Computed values

PBEsol run on Cs2S4U [I4/mmm, no. 139] finished: computed widest DOS gap near the Fermi level EF = 0.616 eV, computed energy gap between occupied and unoccupied states = 0.616 eV
HSE06 run on Hf2O8TiV [Pmmm, no. 47], neutral Hf vacancy (site 2 of 2), 36-atom cell (remark: doubtful: the result may owe much to the strain of another method's geometry) finished: computed widest DOS gap near the Fermi level EF = 2.066 eV, computed energy gap between occupied and unoccupied states = 2.066 eV
RS-DDH run on ClFr2H [R-3m, no. 166], neutral native Fr interstitial, 28-atom cell (remark: doubtful: the k-mesh, or the interpolation on it, may be too coarse) finished: computed widest DOS gap near the Fermi level EF = 3.824 eV
GW (G₀W₀@r²SCAN) run on wolframite InO4Ta, C atom occupying an O lattice site (next to 1 In and 2 Ta), 1 in 16 finished: computed widest DOS gap near the Fermi level EF = 2.450 eV, computed energy gap between occupied and unoccupied states = 2.450 eV
HSE06+D3(BJ) run on Zr2TiS2Se4 [P3m1] finished: computed widest DOS gap near the Fermi level EF = 0.677 eV, computed energy gap between occupied and unoccupied states = 0.677 eV
HSE06 run on Ca5HP3 [P63/mcm, no. 193], neutral Ca vacancy (5-fold site), 36-atom cell finished: computed widest DOS gap near the Fermi level EF = 1.220 eV, computed energy gap between occupied and unoccupied states = 0.000 eV
AM05 run on Al2GaN5Sc2 [R-3m, no. 166], Ge atom occupying a Ga lattice site, 1 in 4 finished: computed widest DOS gap near the Fermi level EF = 1.015 eV, computed energy gap between occupied and unoccupied states = 0.000 eV
HSE06 run on Ba2In2O5 [P4/mmm, no. 123] finished: computed widest DOS gap near the Fermi level EF = 1.449 eV, computed energy gap between occupied and unoccupied states = 1.449 eV; vs expt.: Ba2In2O5 (Ima2): optical gap 2.94 eV (at an unstated temperature, by diffuse reflectance spectroscopy, on a polycrystal)
HISS run on scrutinyite (O2Pb), Pt atom occupying a Pb lattice site, 1 in 8 finished: computed widest DOS gap near the Fermi level EF = 1.272 eV, computed energy gap between occupied and unoccupied states = 1.272 eV; vs expt.: undoped O2Pb (β, P42/mnm): optical gap 1.7 eV
DD-RSH-CAM run on AlNbO6Pb2 [Fm-3m, no. 225], Bi atom occupying a Pb lattice site, 1 in 8 finished: computed widest DOS gap near the Fermi level EF = 2.015 eV, computed energy gap between occupied and unoccupied states = 1.704 eV, total spin magnetic moment of the cell = 1 μ_B, maximum atom-resolved spin moment = 0.497 μ_B
optB86b-vdW run on LiS2Y [I41/amd, no. 141], neutral O interstitial defect, 32-atom cell finished: computed widest DOS gap near the Fermi level EF = 2.100 eV, computed energy gap between occupied and unoccupied states = 2.100 eV
B1WC run on Ga6InP7 [R3m, no. 160], Al atom occupying a Ga lattice site (site 1 of 6), 1 in 18 finished: computed widest DOS gap near the Fermi level EF = 2.120 eV, computed energy gap between occupied and unoccupied states = 2.120 eV
revM06 run on Ge2Si [Cm, no. 8], neutral Ge-on-Si antisite defect (site 1 of 4), 72-atom cell finished: computed widest DOS gap near the Fermi level EF = 2.070 eV, computed energy gap between occupied and unoccupied states = 2.070 eV
HSE06 run on Ag2O4SiZn [I-4, no. 82] finished: computed widest DOS gap near the Fermi level EF = 2.092 eV, computed energy gap between occupied and unoccupied states = 2.092 eV
HSE12s run on Ge5S2Se2Te [Cm, no. 8], neutral Se vacancy (site 2 of 2), 30-atom cell (remark: doubtful: the cells may differ in a second way, such as a distortion that only some of them made, so their differences needn't come from the stated change) finished: computed widest DOS gap near the Fermi level EF = 0.355 eV, computed energy gap between occupied and unoccupied states = 0.355 eV
LDA run on CaPbS4Sr2 [P2/m, no. 10] finished: computed widest DOS gap near the Fermi level EF = 2.147 eV, computed energy gap between occupied and unoccupied states = 2.147 eV
HSE06 run on 3R β-CCuNS, Ti atom occupying a Cu lattice site, 1 in 16 (remark: doubtful) finished: computed widest DOS gap near the Fermi level EF = 1.471 eV; vs expt.: undoped CCuNS (beta, hexagonal (rhombohedral), R3m): band gap 3.6 eV (powder, UV-visible absorption)
TM run on FrRbMnF5 [Pmmm] finished: computed widest DOS gap near the Fermi level EF = 1.392 eV, computed energy gap between occupied and unoccupied states = 1.392 eV
optPBE-vdW run on FeGa3 [P42/mnm, no. 136] finished: computed widest DOS gap near the Fermi level EF = 0.419 eV, computed energy gap between occupied and unoccupied states = 0.419 eV
r2SCAN run on MgTe [P42/mnm], neutral Te vacancy, 32-atom cell finished: computed widest DOS gap near the Fermi level EF = 1.918 eV, computed energy gap between occupied and unoccupied states = 1.918 eV; vs expt.: undoped MgTe (phase not stated): band gap 3.6 eV
HSE06 run on Mo4S2Se3Te3 [P1, no. 1], neutral Se vacancy (site 1 of 3), 24-atom cell finished: computed widest DOS gap near the Fermi level EF = 0.404 eV, computed energy gap between occupied and unoccupied states = 0.404 eV
r²SCAN+D3(BJ)-ATM run on Ba3Nb2O9Sr [P-3m1, no. 164], Zr atom occupying a Nb lattice site, 1 in 4 finished: computed widest DOS gap near the Fermi level EF = 3.189 eV, computed energy gap between occupied and unoccupied states = 0.000 eV
r²SCAN+rVV10 run on B2BaO6Pb [R-3, no. 148], Se atom occupying an O lattice site, 1 in 24 (remark: doubtful) finished: computed widest DOS gap near the Fermi level EF = 2.324 eV
PBEsol+D3 run on AgHgPS4 [Pc, no. 7] finished: computed widest DOS gap near the Fermi level EF = 1.658 eV, computed energy gap between occupied and unoccupied states = 1.658 eV; vs expt.: band gap 2.63 eV (optical band gap)